Computed values

[HISS+SOC] monoclinic scandium niobate(110) surface in C2/m, No. 12, d_slab = 7.4 Å: calculated bandgap energy = 6.1 eV; vs experimental value: bulk ScNbO4 (monoclinic wolframite-type, P2/c): band gap = 4.8 eV (powder, UV-vis diffuse reflectance)